{"compound": "rubidium nickel indium chloride (RbNiInCl₆)", "space_group": "No. 149", "system": "(11-20) surface plane, 9.5 Å thick film", "method": "HSE", "calculated band gap [eV]": 3.9}
{"compound": "TaHfS₂Se₂", "space_group": "No. 12", "system": "2D form, 2-layer slab", "method": "HISS", "calculated band gap [eV]": 0.0}
{"compound": "calcium niobium oxide (CaNb₂O₆)", "space_group": "No. 12", "system": "(0 1 0) surface plane, 3.8 Å thick film", "method": "HSE12s", "calculated band gap [eV]": 5.1}
{"compound": "Cu2SiS3", "space_group": "Fdd2", "method": "LDA", "calculated band gap [eV]": 0.8, "measured": "Cu2SiS3 (phase not stated): band gap = 2.56 eV"}
{"compound": "Sb₄S₂SeTe₃", "space_group": "No. 8", "system": "2D form, 2-layer slab", "method": "HISS+SOC", "calculated band gap [eV]": 0.2}
{"compound": "cesium aluminum chloride (CsAlCl₄)", "space_group": "No. 62", "system": "(1 0 0) surface plane, 17.5 Å thick film", "method": "HSE", "calculated band gap [eV]": 6.6}
{"compound": "vanadium hafnium tantalum carbide (VHfTaC₃)", "space_group": "No. 107", "method": "HSE", "calculated band gap [eV]": 0.0}
{"compound": "calcium tin telluride (CaSn₂Te₃)", "space_group": "No. 71", "method": "LDA", "calculated band gap [eV]": 0.6}
{"compound": "wolframite-type MoMgO₄", "method": "GGA-PBEsol", "calculated band gap [eV]": 2.6, "measured": "MoMgO4 (C2/m): band gap = 4.97 eV (single crystal, optical absorption edge)"}
{"compound": "SrS2", "space_group": "C2/c", "system": "(010) surface, 9.0 Å film", "method": "HSE", "calculated band gap [eV]": 2.6, "measured": "SrS2 (C2/c): band gap = 2.47 eV (nanostructure, diffuse reflectance)"}
{"compound": "scandium indium chromium fluoride (ScInCrF₆)", "space_group": "No. 5", "system": "(1 0 0) surface plane, 11.6 Å thick film", "method": "r²SCAN", "calculated band gap [eV]": 2.3}
{"compound": "CrB-type ScSi", "space_group": "No. 63", "method": "r2SCAN+D3(BJ)-ATM", "calculated band gap [eV]": 0.0, "measured": "band gap = 0 eV (metallic, no gap)"}